Calculated properties

PBE+U run on monoclinic Sr2Mn3F10 (space group C2/m) finished: highest spin moment of any atom = 4.670 Bohr magnetons
PBE+U run on orthorhombic CoZnSnO4 (space group Imma) finished: highest spin moment of any atom = 2.710 Bohr magnetons
LDA+U run on Cr2TeO6 (space group P42/mnm) (remark: not the ground state) finished: highest spin moment of any atom = 2.814 Bohr magnetons; vs experimental value: ordered moment 2.5 μB (tetragonal, for Cr, neutron diffraction)
PBE+U run on cubic MnCoNi4O8 (space group F-43m) finished: highest spin moment of any atom = 4.000 Bohr magnetons
r²SCAN run on monoclinic CsCoF3 (space group C2) finished: highest spin moment of any atom = 2.770 Bohr magnetons
r²SCAN run on Sr2TiMnO6 (space group P4/mmm) (remark: not the ground state) finished: highest spin moment of any atom = 2.584 Bohr magnetons
rev-vdW-DF2 run on VMnFe4 (space group P-6m2), +3% biaxial strain in the (0001) plane, other dimensions held (remark: doubtful) finished: highest spin moment of any atom = 3.079 Bohr magnetons
GGA-PBE run on VSe2 (vanadium diselenide), nanosheet, cell parameters taken from NbSe2 finished: highest spin moment of any atom = 0.971 Bohr magnetons
GGA-PBEsol run on trigonal Ho2O2Te (holmium oxytelluride) (space group P-3m1) finished: highest spin moment of any atom = 3.705 Bohr magnetons
GGA-PBE run on orthorhombic VWO5 (space group Pmn21) (remark: doubtful) finished: highest spin moment of any atom = 0.795 Bohr magnetons
GGA-PBE run on orthorhombic Ba2Co2Pd3Al4 (space group Cmce) finished: highest spin moment of any atom = 0.000 Bohr magnetons
PBE+U run on triclinic Gd3NCl6 (space group P-1) finished: highest spin moment of any atom = 6.860 Bohr magnetons
GGA-PBE run on cubic Fe2Au3C (space group P4332) finished: highest spin moment of any atom = 2.810 Bohr magnetons
PBE+U run on monoclinic LiBiV2O7 (space group P21) finished: highest spin moment of any atom = 0.000 Bohr magnetons
DFT-LDA run on Ba2TiRuO6 (space group P4/mmm), -1% biaxial strain in the (001) plane (remark: doubtful) finished: highest spin moment of any atom = 0.000 Bohr magnetons
PBE+D3(BJ) run on monoclinic NiPS3 (nickel phosphorus trisulfide) (space group C2/m), +1% [100] uniaxial strain finished: highest spin moment of any atom = 1.083 Bohr magnetons, strain energy Es = 0.698 meV/atom, uniaxial stress σ (positive in tension) = 1.361 GPa; vs experimental value: unstrained NiPS3 (C2/m): ordered moment 1.05 μB (for Ni, by neutron diffraction)
SCAN run on EuH2 (space group Pnma), -0.75% biaxial strain in the (001) plane finished: highest spin moment of any atom = 6.615 Bohr magnetons
GGA-PBEsol run on Li2CoCl4 (space group Cmmm) finished: highest spin moment of any atom = 2.445 Bohr magnetons; vs experimental value: ordered moment 2.1 μB (for Co, 1.5 K, zero-field neutron powder diffraction)
GGA-PBE run on YbMn2Sb2 (space group P-3m1), -3% biaxial strain in the (0001) plane, other dimensions held finished: highest spin moment of any atom = 4.021 Bohr magnetons; vs experimental value: unstrained YbMn2Sb2 (trigonal CaAl2Si2-type, P-3m1): ordered moment 3.6 μB (for Mn, neutron diffraction)
rev-vdW-DF2 run on FeZnTe2 (space group P-4m2), +3.6% biaxial strain in the (001) plane, other dimensions held finished: highest spin moment of any atom = 2.815 Bohr magnetons, strain energy Es = 10.35 meV/atom, avg. in-plane stress (+ = tension) = 1.757 GPa
HSE run on tetragonal TaCrN2 (space group P4/mmm), +1.5% (001) biaxial strain finished: highest spin moment of any atom = 3.195 Bohr magnetons
PBE+U run on hexagonal Cu2Mn3NbO8 (space group P63mc) finished: highest spin moment of any atom = 4.210 Bohr magnetons
DFT-LDA run on PdCrO2 (space group C2/m), +3% uniaxial strain along [010] finished: highest spin moment of any atom = 2.489 Bohr magnetons; vs experimental value: PdCrO2 (R-3m): ordered moment 2.2 μB (for Cr, at 2 K, by neutron diffraction, on a single crystal)
r²SCAN run on MgV7O12 (space group P1) finished: highest spin moment of any atom = 1.870 Bohr magnetons
AM05 run on cubic ordered Ta0.5Nb0.5Co2 (space group F-43m), ferromagnetic (remark: doubtful) finished: highest spin moment of any atom = 0.240 Bohr magnetons
DFT-LDA run on rhombohedral NiIBr (space group R3m) finished: highest spin moment of any atom = 1.244 Bohr magnetons
GGA-PBE run on B20 manganese monosilicide (space group P213) finished: highest spin moment of any atom = 0.978 Bohr magnetons, D(E) averaged from about 0.2 eV below to about 0.2 eV above EF = 0.621 states/eV per atom, degree of spin polarisation around EF = -48.27 %; vs experimental value: ordered moment 0.4 μB (B20, for Mn, approximate, helical ordered state)
PBE+U run on orthorhombic LiSnVO4 (space group Imma) finished: highest spin moment of any atom = 1.890 Bohr magnetons
PBEsol+U run on CaFeSi2O6 hedenbergite, -2.25% [001] uniaxial strain finished: highest spin moment of any atom = 3.678 Bohr magnetons
PBE+U run on trigonal NaSrNiF6 (space group P-31c) finished: highest spin moment of any atom = 2.340 Bohr magnetons
HSE run on trigonal Mn2AsBr (space group P3m1) finished: highest spin moment of any atom = 4.154 Bohr magnetons
GGA-PBE run on YMnAu2Sn (space group P42/mnm) finished: highest spin moment of any atom = 4.010 Bohr magnetons